| Compound | Symmetry | Case | Method | Remark | Result | measured |
|---|---|---|---|---|---|---|
| monoclinic AsLiSe₂ | C2/m, no. 12 | (110) slab, 16.2 Å film | DFT (LDA) | - | ionization energy 5.24 eV | - |
| rhombohedral AuCu₃OS | R3m, no. 160 | Br substitutional on S, 1 in 4 | DFT-PBE | - | mean distance from the doped site to its 4 nearest neighbours 2.546 Å; change in volume per atom -2.845 % | - |
| monoclinic GaGeNaO₆Si | C2, no. 5 | - | revPBE+D3(BJ) | doubtful: it includes the strain energy of another functional's geometry | energy of mixing from NaGaSi2O6 and NaGaGe2O6 in the C2/c structure 4.872 meV/atom | - |
| trigonal C₃GeSi₃Sn | P3m1, no. 156 | - | PET-MAD-S 1.6 (machine-learned potential) | - | volume 14.0 Å³/atom | - |
| Cu2NiSn | Cmcm | - | DFT-PBE | - | volume 14.0 Å³/atom | Cu2NiSn (Fm-3m): volume 13.26 Å³/atom (diffraction) |
| Heusler MnNi2Ge | Fm-3m | - | DFT-PBE | - | lattice constant a 5.806 Å; density 8.312 g/cm³; mean distance to the nearest neighbour 2.514 Å; shortest distance between two atoms 2.514 Å | a = 5.822 Å (L2_1 Heusler, cubic, 300 K, x-ray diffraction) |
| trigonal GaInN₄Sc₂ | P3m1, no. 156 | neutral Sc vacancy (site 2 of 2), 32-atom cell | DFT-PBE | - | net spin moment of the cell 3 μB; largest spin moment on one atom 0.570 μB | - |
| MgSe2 | P63/mmc | P substituting for Se, 1 in 16 | optB88-vdW | - | density of states within about 0.4 eV of the Fermi level 0.230 states/eV per atom | - |
| rhombohedral Sb₂SeTe₂ | R3m, no. 160 | 2D slab, 3 layers | PBE+D3 | doubtful | electron affinity 4.04 eV | - |
| rhombohedral cobalt aluminide (CoAl) | R3̄m, no. 166 | - | DFT-PBE | - | lattice constant a 4.031 Å; lattice constant c 4.939 Å; density 6.157 g/cm³; mean distance to the nearest neighbour 2.469 Å; mean distance from Co to its 8 nearest neighbours 2.469 Å | CoAl (B2, Pm-3m): density 6.14 g/cm³ (from lattice parameters) |
| ZnInAl3 | P-1 | - | DFT-PBEsol | - | density of states within about 0.4 eV of the Fermi level 0.394 states/eV per atom | - |
| trigonal ordered HgS₀.₅Se₀.₅ | P3m1, no. 156 | neutral interstitial O, 36-atom cell | DFT-PBE | - | largest shift of a host atom 0.681 Å | - |
| trigonal AlBiGaSb | P3m1, no. 156 | Si substitutional on Bi, under +0.75% of biaxial strain in the (0001) plane (on the ordered crystal's own axes), 11.1% Si | DFT-PBE | - | lattice constant a 4.494 Å; lattice constant c 7.260 Å; mean distance from the doped site to its 4 nearest neighbours 2.485 Å; change in volume per atom -0.999 % | - |
| hexagonal ordered Ta₀.₅Nb₀.₅S₂ | P6₃/mmc, no. 194 | neutral Ta vacancy, 36-atom cell, from the pure elements | rev-vdW-DF2 | doubtful: it includes the strain energy of another functional's geometry | defect formation energy 5.41 eV | - |
| rhombohedral Na₂NbO₆Ta | R3, no. 146 | - | MACE-MPA-0+D3(BJ) (machine-learned potential) | - | shear modulus (Hill average) 42.70 GPa; Young's modulus (Hill average) 109.2 GPa; highest zone-centre vibration of the computed cell 782.8 cm⁻¹; energy of mixing from NaNbO3 and NaTaO3 in the R-3 structure -2.574 meV/atom; Poisson's ratio (Hill average) 0.279; longitudinal speed of sound in a polycrystal 5.115 km/s | - |
| YLuCl6 | C2 | sheet, 3 layers | HSE06@PBE | - | ionization energy 9.19 eV | - |
| 4H-Ag | P63/mmc | (0001) surface, 16.5 Å film | MS2 | doubtful: it includes the strain energy of another functional's geometry | surface energy 1.03 J/m2 | Ag (Fm-3m): mean surface energy 1.12 J/m² (solid at melting point) |
| monoclinic O₇ScSi₂Y | C2, no. 5 | - | DFT (LDA) | - | lattice constant a 6.642 Å; lattice constant b 8.575 Å; lattice constant c 4.663 Å; density 3.853 g/cm³; mean distance to the nearest neighbour 1.720 Å; mean distance from Sc to its 6 nearest neighbours 2.093 Å | - |
| MnP-type NiSi | Pnma | (100) surface, 12.7 Å film | PW91 | - | work function 4.84 eV | NiSi (Pnma): work function 4.7 eV |
| monoclinic CHf₃N₅Zr₃ | Cm, no. 8 | neutral antisite C on the N sublattice (site 5 of 5), 36-atom cell | DFT (LDA) | - | density of states within about 0.4 eV of the Fermi level 0.264 states/eV per atom | - |
| WMoO6 | Pmc21 | sheet, 2 layers | HSE06@PBE | doubtful | electron affinity 7.73 eV | - |
| tetragonal HfO₆RuSr₂ | I4/m, no. 87 | - | DFT-PBE | - | lowest optical phonon at the zone centre (negative if imaginary) -44.72 cm⁻¹ | - |
| magnesium oxide (MgO) | - | - | DFT-HSE06 | - | theoretical smallest direct gap 6.446 eV | band gap 7.5 eV (rocksalt, direct) |
| scheelite-type lead tungstate | - | (001) slab, 11.9 Å film | DFT-r2SCAN | - | ionization energy 7.42 eV | - |